Calculated properties

Compound  Space group  Case  lab value  Theory  Remark  Largest spin moment on one atom [μB]
Al1 O3 V1  P2_1/m, #11  (100) surface plane, thickness t = 9.8 Å  -  vdW-DF2  not the ground state  1.885
Mn1 O4 Pd1  C2/m, #12  -  -  r2SCAN+rVV10  not the ground state  2.709
nickel tantalate  P4_2/mnm, #136  -  ordered moment 1.93 μB (tri-rutile, for Ni, 2 K, neutron powder diffraction)  optPBE-vdW  -  1.562
PtNiF2  R-3m  (11-20) surface, 8.4 Å film  -  DFT (r2SCAN)  -  1.734